DFT results

rock-salt SnS (Fm-3m) was studied in PBEsol, where its cell volume per atom equals 23.6 Å^3/atom. Experiment gives it a volume of 24.39 Å³/atom (diffraction).
InGa₂P₂As (Imm2, no. 44) (+2.4% axial strain along [100] at fixed cross-section) was studied in HSE06@PBE, where its computed smallest direct gap equals 1.386 eV.
Within PBE+D3(BJ), 1T-tin diselenide (P3̄m1, no. 164) (biaxially strained by -1.5% in the (0001) plane) is found to have a lowest optical-branch frequency at the BZ center (negative for an imaginary mode) of 121.9 1/cm.
molybdenum phosphide (MoP) (P6₃/mmc, no. 194) (+3% strain applied along the [11̄00] axis) was studied in PBEsol, where its mean strain normal to the load axis equals -0.722 %.
zinc-blende SiGe (F-43m) (+1.6% biaxial strain in the (001) plane, other dimensions held) was studied in GW (G0W0@PBE), where its computed bandgap energy equals 0.89 eV. In experiments on Si0.5Ge0.5 (alloy, amorphous), the optical gap is 1.45 eV (film, hydrogenated a-Si,Ge:H, about 50 at.% Ge, glow discharge, Tauc plot).
Within MACE-MPA-0+D3(BJ) (machine-learned potential), BaSc₂TiO₆ (Imm2, no. 44) (remark: without LO-TO splitting) is found to have a maximum zone-center phonon frequency (no LO-TO splitting) of 713 1/cm.
Pt₃NiGeSi₃ (Pm, no. 6) (at p = 5 GPa) was studied in LDA+SOC, where its computed bandgap energy equals 0.00 eV.
Within PBE0@PBE, CsRbSnF₆ (P3m1, no. 156) (biaxially strained by +2% in the (101̄0) plane) is found to have a computed smallest direct gap of 8.555 eV.
Within SCAN, β-manganese pyrovanadate (C2/m, no. 12) (+2.4% axial strain along [010] at fixed cross-section) is found to have a maximum local spin moment of 4.378 μB. When unstrained Mn2V2O7 (alpha, triclinic, P-1) is measured, the ordered moment is 5.19 μB (single crystal, for Mn, 4 K, single-crystal neutron diffraction refinement).
14H-silicon carbide (-0.8% strain applied along the [11̄00] axis) was studied in PBEsol, where its mh* (harmonic average over directions) equals 0.751 m_0, its strain energy equals 0.975 meV atom⁻¹ and its stress along the uniaxial loading direction (positive for tension) equals -3.732 GPa. As measured, unstrained SiC (phase not stated) has a hole mass of 1 m_e.
Within LDA, β-molybdenum disilicide (P6₂22, no. 180) (+2.4% strain applied along the [11̄00] axis) is found to have a strain energy of 8.563 meV atom⁻¹ and a stress along the uniaxial loading direction (positive for tension) of 8.519 GPa.
Within PET-OMAD-S (machine-learned potential), Mg₂CdSbCl₃ (P4/mmm, no. 123) (lattice fixed to that of Mg₂CdAsCl₃) is found to have a C44 of 24.04 GPa.